NaYGe2O6 (space group P4/mmm), at 4 GPa
functional: HSE06@PBE
calculated smallest direct gap: 3.885 eV

ordered Sn0.75Si0.25S2 (space group R-3m)
functional: DFT-PBE
calculated smallest direct gap: 0.999 eV

WSe2 (tungsten diselenide), sheet
functional: HSEsol
calculated smallest direct gap: 2.226 eV

PtS2 (space group P-3m1)
functional: r2SCAN+rVV10
remark: doubtful: it relaxed to a cell whose proportions differ from the given one's by over 8%
calculated smallest direct gap: 1.032 eV

BiSbTe3, sheet, +6% biaxial strain in its plane
functional: GLLB-SC
calculated smallest direct gap: 1.362 eV

Sc2GaAlN4 (space group Cm), (001) plane strained biaxially by -4.5%
functional: PW91
calculated smallest direct gap: 1.713 eV

InGaAl2N4 (space group P3m1), (0001) plane strained biaxially by +2%
functional: GW (G0W0 from PBE)
calculated smallest direct gap: 2.160 eV

Pb2ZrTiO6 (space group Pmm2)
functional: DFT-HSE06
calculated smallest direct gap: 3.704 eV

Ga3AlN4 (space group Cm), -2% biaxial strain in the (010) plane
functional: HSE06@PBE
calculated smallest direct gap: 3.660 eV
experiment: Ga3AlN4 (alloy, P63mc): band gap 3.95 eV (film, 106 nm, 300 K, spectroscopic ellipsometry)

α-silicon nitride, (11-20) plane strained biaxially by +0.5%
functional: HSE06+D4
calculated smallest direct gap: 6.186 eV
experiment: unstrained Si3N4 (P31c): optical gap 5.6 eV (powder, diffuse reflectance edge)

SrTiO3 (space group Amm2)
functional: GW (G0W0 from PBE)
calculated smallest direct gap: 4.061 eV
experiment: SrTiO3 (cubic perovskite, Pm-3m): smallest direct gap 3.75 eV (Γ-Γ)

GeTiO4 (space group Cmmm)
functional: GW (G0W0 from PBE)
calculated smallest direct gap: 2.855 eV

VCoSi (space group F-43m)
functional: r2SCAN0
remark: doubtful: the run may have ended in a false, metastable or unconverged electronic or spin state
calculated smallest direct gap: 2.984 eV

Rb2AgTaS4 (space group Fddd)
functional: DFT-r2SCAN
calculated smallest direct gap: 2.851 eV

In2AlAs3 (space group P3m1), at the lattice parameters of In2AlSb3
functional: DFT-HSE06
remark: doubtful: the run may have ended in a false, metastable or unconverged electronic or spin state
calculated smallest direct gap: 0.170 eV

In2GaAlS6 (space group R3), at 2 GPa
functional: HSE06@PBE
calculated smallest direct gap: 1.897 eV

SrGa2TiO6 (space group P4/mmm)
functional: DFT-HSE06
calculated smallest direct gap: 1.655 eV

Sc2GaAl3N6 (space group Cm)
functional: DFT-PBEsol
calculated smallest direct gap: 3.112 eV

altaite (lead telluride), uniaxially strained by +2% along [001]
functional: DFT-PBE
calculated smallest direct gap: 0.845 eV
experiment: unstrained PbTe (rocksalt, Fm-3m): smallest direct gap 0.32 eV (300 K)

Zn2SSe (space group P-4m2), +2.4% uniaxial strain along [001], other dimensions held
functional: PBE0@PBE
calculated smallest direct gap: 3.114 eV

GeHf3O8 (space group C2)
functional: HSE06@PBE
calculated smallest direct gap: 6.104 eV

KAs4O6I (space group P6/mmm), (0001) plane strained biaxially by +1%
functional: HSE06@PBE
calculated smallest direct gap: 3.664 eV

AgNbS3 (space group R3c), uniaxially strained by +2.4% along [1-100]
functional: HSE06@PBE
calculated smallest direct gap: 1.027 eV

ordered Hf0.5Zr0.5O2 (space group P-4m2), +2.4% (001) biaxial strain, out-of-plane dimension fixed
functional: DFT-HSE06
calculated smallest direct gap: 5.617 eV

SnSi5C6 (space group R3), uniaxially strained by -1.5% along [1-100]
functional: GFN1-xTB (tight binding)
calculated smallest direct gap: 2.850 eV

In2GaPAs2 (space group Cm), +1% uniaxial strain along [001]
functional: SCAN
calculated smallest direct gap: 0.397 eV

ordered PbSe0.25Te0.75 (space group R-3m)
functional: DFT-PBE
calculated smallest direct gap: 0.738 eV

ordered Mg0.5Zn0.5Se (space group P3m1)
functional: DFT-r2SCAN
calculated smallest direct gap: 2.244 eV

C3Si2 (space group R3m)
functional: DFT-PBE
calculated smallest direct gap: 1.686 eV

ordered InSe0.5S0.5, sheet
functional: DFT-PBE
calculated smallest direct gap: 1.600 eV

ordered Ge0.25Si0.75 (space group R3m), (0001) plane strained biaxially by +4.5%
functional: HSE06@PBE
remark: doubtful: a single step from semilocal orbitals may not be sound here
calculated smallest direct gap: 0.334 eV

Mg3CdZn4Se8 (space group Pm)
functional: HSE06@PBE
calculated smallest direct gap: 2.312 eV